DFT (PBE) predicts that SnHfZn₂N₄ (Pc, No. 7) (uniaxial [010] strain of -0.75%) has an a-axis length of 5.503 Å, a b lattice parameter of 6.739 Å, a lattice constant c of 5.949 Å, a theoretical density of 7.285 g/cm3, a nearest-neighbor distance averaged over all atoms of 2.066 Å and a shortest N nearest-neighbour distance of 2.055 Å.

DFT (PBEsol) gives Au2Ag3In5Sn2 (Cm) (+1% biaxial strain in the (001) plane) an a-axis length of 10.38 Å, a b lattice parameter of 4.569 Å, a lattice constant c of 11.61 Å, a theoretical density of 9.707 g/cm3, a nearest-neighbor distance averaged over all atoms of 2.859 Å and a shortest Sn nearest-neighbour distance of 2.891 Å.

DFT (PBE) gives Sn₄Ni₄CuAg₇ (Pm, No. 6) (+2% (010) biaxial strain) an a-axis length of 5.926 Å, a b lattice parameter of 4.353 Å, a lattice constant c of 10.82 Å, a theoretical density of 9.209 g/cm3, a nearest-neighbor distance averaged over all atoms of 2.697 Å and a shortest Ag nearest-neighbour distance of 2.715 Å.

PBE+U predicts that InNiCsF₆ (Imma, No. 74) has an a-axis length of 7.532 Å, a b lattice parameter of 7.842 Å and a lattice constant c of 10.77 Å.

DFT (PBE) gives RuOsAs₄ (P2/m, No. 10) (uniaxial [001] strain of +0.75%) an a-axis length of 5.465 Å, a b lattice parameter of 3.029 Å, a lattice constant c of 6.293 Å, a theoretical density of 9.420 g/cm3, a nearest-neighbor distance averaged over all atoms of 2.477 Å and a shortest As nearest-neighbour distance of 2.475 Å.

DFT (PBE) gives ZnPdFe₂ (Pmm2, No. 25) an a-axis length of 4.348 Å, a b lattice parameter of 4.997 Å and a lattice constant c of 8.581 Å.

DFT (PBE) predicts that AlZr₂N MAX phase (+2% (0001) biaxial strain) has an a-axis length of 3.318 Å, a lattice constant c of 14.22 Å, a theoretical density of 5.473 g/cm3, a nearest-neighbor distance averaged over all atoms of 2.466 Å, a shortest N nearest-neighbour distance of 2.290 Å and a distance from N to its farthest first-shell neighbor of 2.290 Å.

DFT (PBE) predicts that Ti4CN3 (R-3m) has an a-axis length of 3.018 Å, a lattice constant c of 29.59 Å, a theoretical density of 5.240 g/cm3, a nearest-neighbor distance averaged over all atoms of 2.127 Å, a shortest N nearest-neighbour distance of 2.124 Å and a distance from N to its farthest first-shell neighbor of 2.158 Å.

PBE+U predicts that CoAgRbO₂ (Cccm, No. 66) has an a-axis length of 9.646 Å, a b lattice parameter of 10.47 Å and a lattice constant c of 6.634 Å.

DFT (PBEsol) gives MnSr₂O₃Cl (P4/nmm, No. 129) (in the ferromagnetic phase) an a-axis length of 3.862 Å, a lattice constant c of 14.40 Å, a theoretical density of 4.851 g/cm3 and a nearest-neighbor distance averaged over all atoms of 2.247 Å. As measured, MnSr2O3Cl (P4/nmm) has a = 3.845, c = 14.771 Å (diffraction).

PBE+D3(BJ) predicts that MoSnTe₄ (P2₁/m, No. 11) (at a pressure of 4 GPa) has an a-axis length of 6.328 Å, a theoretical density of 8.113 g/cm3 and a distance from Sn to its farthest first-shell neighbor of 3.227 Å.

rev-vdW-DF2 predicts that CaSnO2 (P4mm) has an a-axis length of 3.971 Å, a lattice constant c of 4.443 Å, a theoretical density of 4.521 g/cm3 and a nearest-neighbor distance averaged over all atoms of 2.216 Å.

DFT (PBE) gives La2NiS4 (I4/mmm) (-2% uniaxial strain along [001]) an a-axis length of 4.720 Å, a lattice constant c of 14.43 Å, a theoretical density of 4.800 g/cm3, a nearest-neighbor distance averaged over all atoms of 2.623 Å, a shortest Ni nearest-neighbour distance of 2.360 Å and a distance from Ni to its farthest first-shell neighbor of 2.360 Å.

DFT (PBEsol) predicts that MoHfN₂ (P6̄m2, No. 187) (+1% (112̄0) biaxial strain) has an a-axis length of 2.995 Å, a lattice constant c of 5.566 Å, a theoretical density of 11.73 g/cm3, a nearest-neighbor distance averaged over all atoms of 2.182 Å, a shortest Hf nearest-neighbour distance of 2.264 Å and a distance from Hf to its farthest first-shell neighbor of 2.271 Å.

DFT (PBEsol) predicts that Cd₄S₂SeTe (Pm, No. 6) (at a pressure of 1 GPa) has an a-axis length of 6.972 Å, a b lattice parameter of 4.260 Å, a lattice constant c of 7.365 Å, a theoretical density of 5.468 g/cm3, a nearest-neighbor distance averaged over all atoms of 2.560 Å and a shortest Te nearest-neighbour distance of 2.734 Å.

DFT (PBEsol) predicts that orthorhombic Cu₃LaBa₂O₇ (uniaxial [001] strain of +3%) has an a-axis length of 3.822 Å, a b lattice parameter of 3.896 Å, a lattice constant c of 12.02 Å, a theoretical density of 6.644 g/cm3, a nearest-neighbor distance averaged over all atoms of 2.092 Å and a shortest La nearest-neighbour distance of 2.497 Å. As measured, Cu3LaBa2O7 (Pmmm) has a = 3.897, b = 3.934, c = 11.791 Å (X-ray powder diffraction, on the paper's own axes).

DFT (PBE) predicts that Zr₂LaNaO₆ (Imm2, No. 44) has an a-axis length of 5.850 Å, a b lattice parameter of 8.147 Å, a lattice constant c of 5.777 Å, a theoretical density of 5.311 g/cm3, a nearest-neighbor distance averaged over all atoms of 2.159 Å and a shortest La nearest-neighbour distance of 2.366 Å.

DFT (PBE) gives GeSi11 (P-4m2) (+1.2% biaxial strain in the (001) plane) an a-axis length of 3.929 Å, a lattice constant c of 16.31 Å, a theoretical density of 2.516 g/cm3, a nearest-neighbor distance averaged over all atoms of 2.385 Å, a shortest Si nearest-neighbour distance of 2.380 Å and a distance from Si to its farthest first-shell neighbor of 2.418 Å.

DFT (PBEsol) predicts that Al₈C₃Sn₃ (C2/m, No. 12) (at a pressure of 2.5 GPa) has an a-axis length of 21.59 Å, a b lattice parameter of 3.232 Å, a lattice constant c of 7.052 Å, a theoretical density of 4.297 g/cm3, a nearest-neighbor distance averaged over all atoms of 2.134 Å and a shortest Sn nearest-neighbour distance of 2.631 Å.

PBE+U predicts that Al₂Cr₂Bi₂O₉ (Pbam, No. 55) has an a-axis length of 7.951 Å, a b lattice parameter of 8.380 Å and a lattice constant c of 5.930 Å.

DFT (PBEsol) predicts that Mn₃O₄ (Fdd2, No. 43) (uniaxial [001] strain of -2.4%) has an a-axis length of 8.239 Å, a b lattice parameter of 9.353 Å, a lattice constant c of 7.792 Å, a theoretical density of 5.062 g/cm3, a nearest-neighbor distance averaged over all atoms of 1.906 Å and a shortest Mn nearest-neighbour distance of 1.886 Å. When unstrained Mn3O4 (hausmannite (alpha), I41/amd) is measured, the density is 4.84 g/cm³.

DFT (PBE) predicts that WV₃Hf₉As (P6₃/mmc, No. 194) has an a-axis length of 8.618 Å and a lattice constant c of 8.595 Å.

DFT (PBEsol) gives In5N2P3 (Imm2) (-0.75% uniaxial strain along [100]) an a-axis length of 3.854 Å, a b lattice parameter of 19.79 Å, a lattice constant c of 5.449 Å, a theoretical density of 5.554 g/cm3, a nearest-neighbor distance averaged over all atoms of 2.309 Å and a shortest P nearest-neighbour distance of 2.488 Å.

DFT (PBEsol) gives PdPt₃Si₂ (Amm2, No. 38) (-2% (010) biaxial strain) an a-axis length of 7.024 Å, a b lattice parameter of 11.47 Å, a lattice constant c of 6.302 Å, a theoretical density of 14.67 g/cm3, a nearest-neighbor distance averaged over all atoms of 2.418 Å and a shortest Pd nearest-neighbour distance of 2.454 Å.

PBE+D3(BJ) predicts that Ga2TeSe (P-3m1) has an a-axis length of 3.934 Å, a lattice constant c of 16.26 Å, a theoretical density of 5.274 g/cm3, a nearest-neighbor distance averaged over all atoms of 2.517 Å, a shortest Se nearest-neighbour distance of 2.527 Å and a distance from Se to its farthest first-shell neighbor of 2.527 Å.

DFT (PBEsol) predicts that TiHf₃O₈ (Amm2, No. 38) has an a-axis length of 3.513 Å, a b lattice parameter of 7.018 Å, a lattice constant c of 10.26 Å, a theoretical density of 9.337 g/cm3 and a nearest-neighbor distance averaged over all atoms of 1.998 Å.

DFT (PBEsol) gives L12 Ru₃Nb (at a pressure of 2.5 GPa) an a-axis length of 3.837 Å, a theoretical density of 11.64 g/cm3, a nearest-neighbor distance averaged over all atoms of 2.713 Å, a shortest Ru nearest-neighbour distance of 2.713 Å, a distance from Ru to its farthest first-shell neighbor of 2.713 Å and a relative volume change of -0.835 %.

DFT (PBEsol) predicts that CrTe2 (Pa-3) (spins ferromagnetic) has an a-axis length of 6.481 Å, a theoretical density of 7.496 g/cm3 and a nearest-neighbor distance averaged over all atoms of 2.670 Å.

PBE+D3(BJ) predicts that GaLiCl₄ (C2/m, No. 12) (uniaxial [010] strain of +1.5%) has an a-axis length of 11.84 Å, a b lattice parameter of 3.608 Å, a lattice constant c of 6.096 Å, a theoretical density of 2.848 g/cm3, a nearest-neighbor distance averaged over all atoms of 2.381 Å and a shortest Ga nearest-neighbour distance of 2.287 Å.

DFT (PBEsol) gives Ba2MnVO6 (Pmm2) (+3% biaxial strain in the (001) plane) an a-axis length of 4.032 Å, a b lattice parameter of 7.951 Å, a lattice constant c of 3.903 Å, a theoretical density of 6.324 g/cm3, a nearest-neighbor distance averaged over all atoms of 2.056 Å and a shortest Mn nearest-neighbour distance of 1.940 Å.

PBE+D3(BJ) predicts that bayerite H₃AlO₃ (-2% (100) biaxial strain) has an a-axis length of 4.747 Å, a b lattice parameter of 8.485 Å, a lattice constant c of 4.963 Å, a theoretical density of 2.672 g/cm3, a nearest-neighbor distance averaged over all atoms of 1.110 Å and a shortest O nearest-neighbour distance of 0.981 Å. Measurements on unstrained H3AlO3 (gibbsite, P21/c) find a density of 2.42 g/cm³ (X-ray density).

DFT (PBE) gives ZnTe (P6₄22, No. 181) an a-axis length of 4.349 Å, a lattice constant c of 9.770 Å, a theoretical density of 6.008 g/cm3 and a nearest-neighbor distance averaged over all atoms of 2.716 Å. When ZnTe (F-43m) is measured, the density is 5.51 g/cm³ (300 K).